Calculated properties

Q: What does SevenNet-l3i5 (machine-learned potential) give for Al2BiLaO6 (#123)?
A: The volume per atom is 11 A^3/atom.

Task: estimate the GFN1-xTB (tight binding) result for SiGe9 (Imm2).
Answer: bulk elastic modulus 69 GPa

Q: What does r2SCAN+rVV10 give for InO3Sc (#9) (remark: doubtful: it includes the strain energy of another functional's geometry)?
A: The E_f is -2.8 eV atom⁻¹.

Task: estimate the PET-MAD-S 1.6 (machine-learned potential) result for rock-salt ScN (Fm-3m).
Answer: bulk elastic modulus 203 GPa
Experimentally, ScN (Fm-3m) has a bulk modulus of 221 GPa (powder, synchrotron XRD in a diamond anvil cell to 53.9 GPa).

Task: estimate the DFT (PBE) result for Ag5In3O4 (#12) (under 4 GPa pressure).
Answer: volume per atom 19 A^3/atom

Task: estimate the PET-OMat-S (machine-learned potential) result for CaMgGeSe3 (P-6).
Answer: E_f -0.9 eV atom⁻¹

Q: What does DFT (PBEsol) give for AsIn8P7 (#8) (remark: doubtful)?
A: The CBM effective mass is 0.21 m_0.

Q: What does PBE0@PBE give for O2SnZn (#99)?
A: The calculated direct band gap is 3.274 eV.

Task: estimate the revPBE result for AsIn2Li4Sb (#123) (remark: doubtful).
Answer: density of states N(E) averaged over approximately EF ± 0.2 eV 0.274 states/eV per atom

Q: What does r2SCAN meta-GGA give for AlInO3 (#155) (remark: doubtful: it includes the strain energy of another functional's geometry)?
A: The E_f is -2.5 eV atom⁻¹.

Q: What does MACE-MPA-0 (machine-learned potential) give for Al7Co (#47)?
A: The volume per atom is 15 A^3/atom.

Task: estimate the DFT-LDA result for bismuth oxytelluride (#139).
Answer: mass density 9.863 g/cm^3, average distance from each atom to its closest neighbor 2.532 Å, unit cell dimension a 3.942 Å, lattice constant c 12.52 Å and Te-site bond length averaged over the 20 nearest neighbours 3.618 Å
In experiments on it, a = 3.98, c = 12.7 Å (tetragonal layered).

Task: estimate the PBE+U result for O9SrTa2V2 (#36).
Answer: volume per atom 14 A^3/atom

Task: estimate the r2SCAN meta-GGA result for LaTiGa4 (P6/mmm) (remark: doubtful: it includes the strain energy of another functional's geometry).
Answer: E_f -0.5 eV atom⁻¹

Task: estimate the DFT (PBEsol) result for a sheet of ZrSSe (+1% biaxial strain in its plane) (remark: doubtful).
Answer: electron affinity χ 5.2 eV

Q: What does r2SCAN meta-GGA give for wurtzite mercury telluride (#186)?
A: The volume per atom is 36 A^3/atom.
When HgTe (F-43m) is measured, the volume is 33.70 Å³/atom (diffraction).